Calculated properties

HSEsol run on Ag₃Cu(112̄0) surface [P6̄m2, hexagonal], 5.6 Å slab (remark: doubtful: it includes the strain energy of another functional's geometry) finished: E_surf = 1.2 J/m²
HSE run on KPO2H2 [C2/c], As substituting for P, 1 in 4 finished: calculated maximum gap around the Fermi energy = 6.560 eV, calculated HOMO-LUMO gap = 6.560 eV
r²SCAN run on Mg2IrAl3 [P63/mmc], (10-10) surface, 9.1 Å film finished: average nearest-neighbour interatomic distance = 2.706 Å, film thickness (nucleus to nucleus) = 7.691 Å, shortest interatomic distance d_min = 2.563 Å
r2SCAN+D3(BJ) run on argutite (GeO₂), Nb incorporated on the Ge sublattice (Nb_Ge), sublattice concentration 1/8 finished: calculated maximum gap around the Fermi energy = 2.059 eV, calculated HOMO-LUMO gap = 0.207 eV; vs measured: undoped GeO2 (rutile, P42/mnm): band gap 4.6 eV (single crystal, spectroscopic ellipsometry)
EV93 run on RhNiCuGa [F-43m], (110) surface, 8.2 Å film (remark: doubtful) finished: density of states within about 0.2 eV of the Fermi energy = 0.772 states/eV per atom
GGA-PBEsol run on ClEuH [P4/nmm, tetragonal], La incorporated on the Eu sublattice (La_Eu), sublattice concentration 1/8 finished: substitution energy E_sub = 0.8 eV
PBEsol+U run on Cr₂O₃(010) surface [Immm, orthorhombic], 7.7 Å slab (remark: not the ground state) finished: IP = 4.9 eV
optB88-vdW run on V₄W₃(001) surface [I4/mmm, tetragonal], 10.6 Å slab finished: workfunction = 3.7 eV